Calculations on w-boron nitride [No. 186] ((10-10) plane strained biaxially by -1%) with DFT-PBEsol yield a volume per atom of 5.8 Å³/atom. In the lab, unstrained BN (F-43m) shows a volume of 5.91 Å³/atom (diffraction).
With DFT-PBE, we obtain for EuAgBi [P63/mmc] (+1% biaxial strain in the (0001) plane) a magnetization M of 2.34 μB/atom.
With DFT-PBE, we obtain for Br2 K5 N1 [No. 123] (at 1 GPa) a unit cell dimension a of 4.730 Å, a c of 11.53 Å, a theoretical density of 2.378 g cm⁻³, a nearest-neighbor distance averaged over all atoms of 3.091 Å, a shortest center-to-vertex distance in the K coordination polyhedron of 2.851 Å and a maximum first-shell bond length around potassium of 3.811 Å.
With DFT (LDA), we obtain for cubic cadmium selenide [No. 216] (+0.5% axial strain in the [110] direction) a volume per atom of 27.3 Å³/atom. Measurements on unstrained CdSe (P63mc) find a volume of 28.05 Å³/atom (diffraction).
Calculations on S8 Sn1 Ti1 W2 [No. 187] with DFT (LDA) yield a mean density of states in a window of roughly ±0.4 eV centred on E<sub>F</sub> of 0.230 states/eV per atom.
With MACE-MPA-0 (machine-learned potential), we obtain for N3 Nb1 W1 Zr1 [No. 107] a G<sub>H</sub> of 106.5 GPa, a Hill-averaged Young's modulus of 289.0 GPa, a C11 of 513.6 GPa, a C12 of 324.2 GPa, a C13 of 224.9 GPa and a C33 of 466.4 GPa.
Calculations on ordered Ga<sub>0.5</sub>In<sub>0.5</sub>N [No. 123] (constrained to the ScInN<sub>2</sub> lattice) with WC yield a total DOS at the Fermi energy of 0.183 states/eV per atom and an average v<sub>F</sub> of 2.731 10⁵ m/s.
Calculations on N8 Pb3 Si3 [No. 146] (constrained to the Hf<sub>3</sub>Si<sub>3</sub>N<sub>8</sub> lattice) with DFT-PBEsol yield a nearest-neighbor distance averaged over all atoms of 1.810 Å and a mean distance between the lead site and the 4 closest atoms of 2.115 Å.
Calculations on Hf3 Se2 Te6 W1 [No. 156] with rev-vdW-DF2 yield a volume per atom of 27.6 Å³/atom.
Calculations on ordered Ba<sub>0.5</sub>Sr<sub>0.5</sub>Cd<sub>2</sub>Si<sub>2</sub> [No. 8] with DFT-PBEsol (remark: doubtful) yield a mean density of states in a window of roughly ±0.2 eV centred on E<sub>F</sub> of 0.327 states/eV per atom.
Calculations on Ge1 Ni3 Ru1 Si3 [No. 6] with MACE-MPA-0 (machine-learned potential) (remark: without LO-TO splitting) yield a highest-frequency Γ mode without LO–TO splitting of 382 cm-1.
With MACE-MPA-0 (machine-learned potential), we obtain for Ir1 Si8 Ti7 [No. 6] ((001) plane strained biaxially by -1%) a strain energy E<sub>s</sub> of 1.951 meV atom⁻¹ and a direction-averaged in-plane stress σ<sub>ip</sub> (positive for tension) of -2.146 GPa.